Simulation summary

At the DFT (r2SCAN) level, MgHfPb2O6 [F-43m] shows a median optical excitation energy of 6.673 eV.
According to HSEsol, purple plague (AuAl2) [Fm-3m] (+2% biaxial strain in the (111) plane, other dimensions held) has a computed VBM–CBM gap of 0.00 eV. Experiment gives unstrained AuAl2 (Fm-3m) a band gap of 0 eV (a metal, no gap).
At the DFT (PBEsol) level, Ti3Pt2NiGe3 [P3m1] shows an orientationally averaged effective hole mass (harmonic average) of 1.013 m_0, a Voigt–Reuss–Hill shear modulus of 69.46 GPa, a Young's modulus (Voigt–Reuss–Hill average) of 182.5 GPa, a C11 of 262.2 GPa and a C12 of 118.3 GPa.
At the PET-OMat-S (machine-learned potential) level, hexagonal Ga2Se3 [P61] (under biaxial strain of +1% in the (10-10) plane, other dimensions fixed) shows an E(ε) − E(0) of 1.120 meV atom⁻¹ and an average in-plane stress (tensile positive) of 0.653 GPa.
At the DFT (r2SCAN) level, hexagonal TiPdSi [P-62m] shows a computed VBM–CBM gap of 0.00 eV.
At the DFT (r2SCAN) level, hexagonal HfTiAsB [P63mc] shows a D_calc of 8.338 g/cc, a mean nearest-neighbour distance of 2.408 Å, a unit-cell parameter a of 3.434 Å, a unit-cell parameter c of 12.17 Å and an average B-site bond length (6 nearest neighbors) of 2.353 Å.
At the DFT (LDA) level, orthorhombic TlTaF8 [Amm2] (remark: doubtful: it relaxed to a cell whose proportions differ from the given one's by over 8%) shows a formation energy from the elements of -2.81 eV per atom.
According to DFT (r2SCAN), monoclinic MgSiO3 [P21/c] has a volume per atom of 10.4 Å3/atom. When MgSiO3 (Pbca) is measured, the volume is 10.43 Å³/atom (diffraction).
At the DD-r²SCANH level, thiourea (CH4N2S) [Pnma] (at 4 gigapascals) shows a computed direct band gap of 5.471 eV.
At the DFT (r2SCAN) level, Ti5Al2CN2 [R-3m] shows a mean density of states in a window of roughly ±0.2 eV centred on E_F of 0.435 states/eV per atom.
At the DFT (PBEsol) level, Ca8Co [Fm-3m] shows a computed VBM–CBM gap of 0.00 eV.
According to EAM (force field), bcc W (-2.25% strain along the [111] axis, no transverse cell relaxation) has an E(ε) − E(0) of 17.93 meV atom⁻¹ and a tension-positive uniaxial stress of -22.51 GPa.
According to r²SCAN+D3(BJ), InGa3Tl4Se8 [P3m1] (+0.5% biaxial strain in the (0001) plane) (remark: doubtful) has a unit-cell parameter c of 33.05 Å.
According to PBEsol+D3, Sn3As4 [P-43m] (at 1 GPa) has a computed direct band gap of 0.658 eV.
According to hybrid DFT (HSE06), zinc-blende InP [F-43m] has an effective mass of electrons of 0.08 m_0. Measurements on it find an electron mass of 0.08 m_e (zincblende, 298 K).
According to HSE06+D3(BJ), CH3F [P21/c] (at 2 GPa) (remark: doubtful: the cells may differ in a second way, such as a distortion that only some of them made, so their differences needn't come from the stated change) has a volume per atom of 7.9 Å3/atom.